Calculated properties

compound & space group & case & functional & remark & result & measured \\
\hline
TaMnRhPt & Pmmm & spins 120° spiral & GGA-PBEsol & - & largest local magnetic moment (spin contribution) 2.080 μ_B; density of electronic states g(E) within roughly 0.4 eV on either side of the Fermi level 0.722 states/eV per atom & - \\
monoclinic Li$_{2}$HgSnS$_{2}$Te$_{2}$ & C2 & - & PET-MAD-S 1.6 (machine-learned potential) & without LO-TO splitting & highest Γ-point phonon frequency 389 cm-1 & - \\
orthorhombic BaCo$_{2}$GaAs & Cmme & spins ferromagnetic & GGA-PBEsol & - & volume 19.1 Å^3/atom & - \\
trigonal CuSbF$_{6}$ & P3m1 & - & LDA+U & - & magnetic moment 0.08 μB/atom & - \\
tetragonal V$_{4}$Co$_{5}$Sb$_{5}$ & I$\bar{4}$ & -1% biaxial strain in the (100) plane & GGA-PBEsol & - & strain energy per atom 2.878 meV per atom; direction-averaged in-plane stress σ$_{ip}$ (positive for tension) -2.787 GPa & - \\
La2SiO5 & C2/c & - & r2SCAN meta-GGA & - & ε(0) 13.2 & - \\
triclinic La$_{2}$AgAuO$_{4}$ & P$\bar{1}$ & +2% uniaxial strain along [010], other dimensions held & DD-r²SCANH & - & calculated minimum direct band gap 3.481 eV & - \\
monoclinic C$_{2}$HgN$_{2}$Se$_{2}$ & P2$_{1}$/c & -1% uniaxial strain along [010] & HSE06+D3 & - & calculated minimum direct band gap 3.393 eV; strain energy per atom 0.119 meV per atom; stress along the uniaxial loading direction (positive for tension) -0.099 GPa & - \\
AgCuIn2S4 & I-42m & - & PET-MAD-S 1.6 (machine-learned potential) & - & bulk modulus 63 GPa & - \\
tetragonal BaTiO$_{3}$ & I4/m & - & MACE-MPA-0 (machine-learned potential) & - & volume 15.8 Å^3/atom & BaTiO3 (R3m): volume = 12.84 Å³/atom (diffraction) \\
Au & R-3m & - & OFR2 & - & calculated band gap 0.00 eV & Au (Fm-3m): band gap = 0 eV (a metal, no gap) \\
monoclinic CsCdInP$_{2}$ & C2/m & - & HSE06 hybrid DFT & - & calculated minimum direct band gap 1.278 eV & - \\
Ag3NbO4 & I-42m & - & r2SCAN meta-GGA & - & formation energy -1.27 eV/atom & - \\
tetragonal ordered Zr$_{0.5}$Ti$_{0.5}$O$_{2}$ & P$\bar{4}$2$_{1}$m & - & G0W0+BSE & - & lowest direct exciton binding energy 0.582 eV; real part of the complex refractive index at 589 nm with excitonic effects 2.449 & Zr0.5Ti0.5O2 (Pbcn): refractive index = 2.2 (film, at 500 nm) \\
monoclinic YTaN$_{2}$O & P2$_{1}$/c & - & GGA-PBEsol & - & average distance from the Y site to its 7 nearest neighbors 2.500 Å & - \\
rocksalt GaN & - & - & r²SCAN+rVV10 & - & volume 9.3 Å^3/atom & GaN (P63mc): volume = 11.52 Å³/atom (diffraction) \\
Ba2LaSbO6 & Fm-3m & on the lattice of Ba2DySbO6 & HSE06 hybrid DFT & - & calculated minimum direct band gap 6.151 eV & - \\
Hf2Ir2Co2InGa & I-4 & - & PET-OMat-S (machine-learned potential) & - & volume 16.0 Å^3/atom & - \\
γ-MoNi$_{3}$ & - & - & PET-OMat-S (machine-learned potential) & - & G$_{Hill}$ 93.52 GPa; E$_{VRH}$ 246.6 GPa; Poisson's ratio ν$_{H}$ in the Hill approximation 0.318; longitudinal wave velocity of the polycrystalline aggregate 6.055 km/s; aggregate shear-wave velocity V$_{S}$ 3.126 km/s; Debye temperature Θ$_{D}$ from the average sound velocity 457.7 K & - \\
Hg3Be2S5 & R3m & -1% uniaxial strain along [0001] & r2SCAN meta-GGA & - & calculated band gap 0.52 eV & - \\
orthorhombic HfGeO$_{4}$ & Cmmm & -1.2% biaxial strain in the (100) plane & WC & - & strain energy per atom 5.184 meV per atom; direction-averaged in-plane stress σ$_{ip}$ (positive for tension) -6.401 GPa & - \\
C6H6N2OS2 & P21 & at 1 GPa & r²SCAN+D3(BJ) & - & volume change -6.066 % & - \\
tetragonal Mg$_{2}$HfAl & P4/mmm & - & MACE-MPA-0 (machine-learned potential) & without LO-TO splitting & highest Γ-point phonon frequency 276 cm-1 & - \\
LiSc2OsO6 & P21/c & +1.5% biaxial strain in the (001) plane, other dimensions held & evGW0@r²SCAN & - & calculated band gap 2.23 eV & - \\
monoclinic benzene (C$_{6}$H$_{6}$) & - & +1.5% biaxial strain in the (001) plane & mTASK & - & calculated minimum direct band gap 5.850 eV & - \\
hexagonal ScFeSb & P6$_{3}$mc & - & SevenNet-0 (machine-learned potential) & doubtful: it relaxed to a cell whose proportions differ from the given one's by over 8% & G$_{Hill}$ 31.30 GPa; E$_{VRH}$ 83.66 GPa; elastic stiffness constant C$_{11}$ 133.0 GPa; elastic stiffness constant C$_{12}$ 84.20 GPa; elastic stiffness constant C$_{13}$ 56.54 GPa; elastic stiffness constant C$_{33}$ 115.5 GPa & - \\
tetragonal Sc$_{4}$ZrNi$_{5}$ & P4/mmm & - & r2SCAN meta-GGA & - & density of electronic states g(E) within roughly 0.2 eV on either side of the Fermi level 0.749 states/eV per atom & - \\
trigonal Ca$_{2}$SF$_{2}$ & P$\bar{3}$m1 & - & DFT-LDA & - & volume 16.1 Å^3/atom & - \\
orthorhombic TiIrO$_{4}$ & Pmmm & - & BEEF-vdW & doubtful: it includes the strain energy of another functional's geometry & energy relative to the ordered I41md structure -18.09 meV per atom & - \\
monoclinic MnRh$_{2}$TeO$_{8}$ & P2/m & - & r2SCAN meta-GGA & - & unit-cell edge length a 4.479 Å; unit-cell parameter b 6.144 Å; unit-cell parameter c 4.587 Å; calculated density 6.794 g/cm^3; avg. NN distance r$_{NN}$ 1.939 Å; β (conventional cell) 90.90 deg & - \\
triclinic Sn$_{3}$Ge$_{3}$SeS$_{3}$Te$_{2}$ & P1 & P1 order with 38% unlike pairs & GGA-PBEsol & - & volume 24.2 Å^3/atom & - \\
tetragonal Hf$_{3}$Ge$_{2}$ & P4/mbm & - & optB88-vdW & - & volume 19.0 Å^3/atom & - \\